Simulation summary

When TaHf4C2N3 [#166] is calculated with DFT (PBEsol), the volume is 11 Å³ per atom.

We ran Stillinger-Weber (force field) on CdZnTe2 [#160] and found that its volume is 31 Å³ per atom.

We ran PET-OMat-S (machine-learned potential) on HfNb4C2N3 [#160] (biaxial ε∥ = -1.6%, (0001) plane) and found that its volume is 11 Å³ per atom.

We ran PET-MAD-S 1.6 (machine-learned potential) on MgHg5S3Se3 [#156] and found that its volume is 27 Å³ per atom.

We ran DFT (PBE) on Li4AsI [#139] and found that its volume is 23 Å³ per atom.

We ran LAK on LaScAl2O6 [#155] and found that its volume is 10 Å³ per atom.

We ran DFT (PBEsol) on Zr2CSn MAX phase (biaxial ε∥ = +0.75%, (0001) plane) and found that its volume is 18 Å³ per atom.

We ran r2SCAN+rVV10 on Sr2ZrNbO6 [P4/mmm] and found that its volume is 14 Å³ per atom.

We ran SevenNet-0 (machine-learned potential) on LaYGa2O6 [#123] and found that its volume is 12 Å³ per atom.

When RuSi [#194] (starting prototype: NiAs) is calculated with DFT (PBEsol), the volume is 14 Å³ per atom.

We ran DFT (PBEsol) on Ba2ZrSnO6 [#87] and found that its volume is 14 Å³ per atom.

When Zn3Bi2S2Cl8 [#12] is calculated with PBE+D3, the volume is 24 Å³ per atom.

We ran PET-OMat-S (machine-learned potential) on TiNbMo2 [#44] and found that its volume is 16 Å³ per atom.

When Cd6S3Se2Te [#8] (-1% [100] uniaxial strain) is calculated with DFT-LDA, the volume is 26 Å³ per atom.

When LuOs3B2 [#191] is calculated with DFT (PBE), the volume is 13 Å³ per atom. In experiments on LuOs3B2 (P6/mmm), the volume is 13.16 Å³/atom (diffraction).

When MgCd2ZnS4 [#156] is calculated with DFT (r2SCAN), the volume is 23 Å³ per atom.

When PtHgIn [#156] (biaxial ε∥ = -1.2%, (0001) plane) is calculated with CHGNet 0.3.0 (machine-learned potential), the volume is 23 Å³ per atom.

We ran GFN1-xTB (tight binding) on InGa2BN4 [#156] (external pressure of 8 GPa) and found that its volume is 11 Å³ per atom.

When TaNb3S4Se4 [#156] (biaxial ε∥ = +3.6%, (0001) plane) is calculated with PBE+D3(BJ), the volume is 21 Å³ per atom.

We ran SevenNet-l3i5 (machine-learned potential) on cotunnite (PbCl2) [Pnma] (-0.8% uniaxial strain along [100]) and found that its volume is 28 Å³ per atom. In the lab, unstrained PbCl2 (Pnma) shows a volume of 25.91 Å³/atom (diffraction).

We ran DFT (PBE) on HgZnSTe [#160] and found that its volume is 28 Å³ per atom.

When K2BaMgP2O8 [#164] (biaxial ε∥ = -1%, (0001) plane) is calculated with DFT (PBEsol), the volume is 13 Å³ per atom.

When Lu2CaS4 [Fd-3m] is calculated with MACE-MPA-0 (machine-learned potential), the volume is 26 Å³ per atom. As measured, Lu2CaS4 (Pnma) has a volume of 22.62 Å³/atom (diffraction).

When B2 NiAl (biaxial ε∥ = +1.5%, (001) plane) is calculated with revPBE, the volume is 12 Å³ per atom. When unstrained NiAl (Pm-3m) is measured, the volume is 11.96 Å³/atom (diffraction).